DFT results

vdW-DF-cx gives rhombohedral ScNaH2F2 (space group R3m, no. 160) an average volume per atom of 12 Å³/atom.

DFT (r2SCAN) gives tetragonal SrSnO3 an average volume per atom of 13 Å³/atom. In the lab, SrSnO3 (Pnma) shows a volume of 13.07 Å³/atom (diffraction).

PET-OMAD-S+D3(BJ) (machine-learned potential) predicts that 2H-WSSe (space group P63mc) (+2% biaxial strain in the (0001) plane, other dimensions held) has an E(ε) − E(0) of 12.97 meV atom⁻¹ and an average in-plane normal stress (+ tensile, − compressive) of 5.654 GPa.

DFT (r2SCAN) gives triclinic In2Ga5As7 (indium gallium arsenide) (space group P1, no. 1) (biaxial ε∥ = -1.2%, (100) plane) a maximum first-shell As–neighbour separation r_max of 2.627 Å and a strain perpendicular to the (100) plane of 0.745 %.

r²SCAN+D3(BJ) gives trigonal Se (under 6 GPa pressure) an average volume per atom of 22 Å³/atom. Measurements on Se (P3121) at ambient pressure find a volume of 27.26 Å³/atom (diffraction).

DFT (PBEsol) gives rhombohedral Nb-Mo-Pt-Al compound Nb3Mo3PtAl (space group R3, no. 146) an E_form of -0.3 eV/atom.

revPBE+D3(BJ) gives trigonal In3P2Sb (space group P3m1, no. 156) an average volume per atom of 29 Å³/atom.

PET-MAD-S 1.6 (machine-learned potential) predicts that cubic CsRbAuInCl6 (space group F-43m, no. 216) (remark: without LO-TO splitting) has a highest-frequency Γ mode without LO–TO splitting of 281 cm-1.

DFT (PBEsol) gives trigonal ordered Sn0.2Si0.8C (space group P3m1, no. 156) a K0 of 198 GPa.

PET-OMat-S (machine-learned potential) gives orthorhombic Ta2NbCN2 (space group Imm2, no. 44) (biaxial ε∥ = -2%, (001) plane) an E(ε) − E(0) of 16.96 meV atom⁻¹ and an average in-plane normal stress (+ tensile, − compressive) of -11.84 GPa.

PET-OMat-S (machine-learned potential) gives cubic FeCuIr4Se8 (iron copper iridium selenide) (space group F-43m, no. 216) (-0.5% [001] uniaxial strain) (remark: not the ground state) an average volume per atom of 20 Å³/atom.

DFT (PBEsol) predicts that Ga3NAs2 (space group P3m1) has a mass density of 5.503 g/cm^3, a mean nearest-neighbor separation of 2.202 Å, a unit-cell parameter a of 3.745 Å, a cell length c of 9.265 Å and a mean N-site bond distance (CN = 4) of 2.149 Å.

DFT (PBE) predicts that tetragonal In5N2Sb3 (space group I-4m2, no. 119) has a unit-cell parameter a of 4.140 Å, a cell length c of 31.36 Å, a mass density of 5.978 g/cm^3, a mean nearest-neighbor separation of 2.506 Å, a shortest N nearest-neighbour distance of 2.305 Å and a maximum first-shell N–neighbour separation r_max of 2.321 Å.

DFT (LDA) gives monoclinic Pb3Sb (lead antimonide) (space group Pm, no. 6) an average volume per atom of 29 Å³/atom.

LAK gives rhombohedral BiSbSe3 (space group R3m, no. 160) (under 8 GPa pressure) a density of states N(E) averaged over approximately EF ± 0.2 eV of 0.097 states/eV per atom.

revPBE gives a two-dimensional structure of Ga2SeTe2 a density of states N(E) averaged over approximately EF ± 0.2 eV of 0.421 states/eV per atom.